Computed values

1. IrGe [Pnma]: PET-OMAD-S (machine-learned potential) E_f -0.34 eV/atom [expt.: formation enthalpy = -66.21 kJ/mol (direct synthesis calorimetry)]
2. Mn3NbFe2 [#123]: r2SCAN meta-GGA E_f 0.16 eV/atom
3. Mo2As2P [#44], Imm2 ordered phase, 30% dissimilar pairs: MACE-MPA-0 (machine-learned potential) E_f -0.27 eV/atom
4. MoIr [R-3m]: MS0 E_f -0.11 eV/atom
5. Au6InGe [I4/mmm]: BEEF-vdW E_f -0.01 eV/atom
6. CaAuHg3 [#107]: r2SCAN meta-GGA E_f -0.34 eV/atom
7. Sc2In2C [#166]: r2SCAN meta-GGA E_f -0.58 eV/atom
8. Zn2SbNi3O8 [#166]: HSE06 hybrid DFT (remark: not the ground state) E_f -1.45 eV/atom
9. Ga5Al2P3Sb4 [#160]: SOGGA E_f -0.14 eV/atom
10. Cu3InSe6 [#65]: PBEsol+D3(BJ) (remark: doubtful: it includes the strain energy of another functional's geometry) E_f -0.02 eV/atom
11. TaTiMoPd [#99]: r2SCAN+rVV10 E_f -0.33 eV/atom
12. ZnAl2GeN4 [#121]: DFT-LDA E_f -1.09 eV/atom
13. Be2Si2P3Bi [#5]: GGA-PBEsol E_f -0.15 eV/atom
14. B3Al5As3Sb5 [#160]: rVV10 (remark: doubtful: it includes the strain energy of another functional's geometry) E_f 0.13 eV/atom
15. YAu2Zn5 [#71]: GGA-PBEsol E_f -0.36 eV/atom
16. WMo2CrC4 [Cm]: SevenNet-l3i5 (machine-learned potential) E_f -0.07 eV/atom
17. MgAg2SnTe4 [Aem2]: HSE06 hybrid DFT E_f -0.43 eV/atom
18. AlIn5As6 [#157]: GGA-PBEsol E_f -0.23 eV/atom
19. CuSi2 [#225]: SCAN E_f 0.26 eV/atom
20. CrIrPd6 [P4/mmm]: MACE-MPA-0 (machine-learned potential) E_f 0.06 eV/atom
21. Zn3Hg3S5Se [#1]: HSE06 hybrid DFT (remark: doubtful: it includes the strain energy of another functional's geometry) E_f -0.56 eV/atom
22. In5Ga2As7 [#160]: MACE-MPA-0 (machine-learned potential) E_f -0.25 eV/atom
23. MoSn3Se8 [#156]: r2SCAN+rVV10 E_f -0.38 eV/atom
24. AgCuF3 [#221]: GGA-PBEsol E_f -1.18 eV/atom
25. SnPbSSe [#10]: HSE06 hybrid DFT (remark: doubtful: it includes the strain energy of another functional's geometry) E_f -0.45 eV/atom
26. Sb2B2P3As [#156]: rSCAN E_f 0.05 eV/atom
27. Sb3Ga3P2As4 [P3m1]: r2SCAN meta-GGA (remark: doubtful: it relaxed to a cell whose proportions differ from the given one's by over 8%) E_f -0.02 eV/atom
28. FeCoSi [#156]: SOGGA11 (remark: doubtful: it includes the strain energy of another functional's geometry) E_f -0.24 eV/atom
29. K2ZrTaN6 [#225]: r2SCAN meta-GGA E_f 0.19 eV/atom
30. Na4HClBr2 [#10]: HSE06 hybrid DFT (remark: doubtful: it includes the strain energy of another functional's geometry) E_f -1.36 eV/atom
31. Ru3Rh2NiAl2 [#123]: PET-OMat-S (machine-learned potential) E_f -0.23 eV/atom
32. InGaSb2 [R-3m]: PBEsol+D3 (remark: doubtful: it includes the strain energy of another functional's geometry) E_f 0.01 eV/atom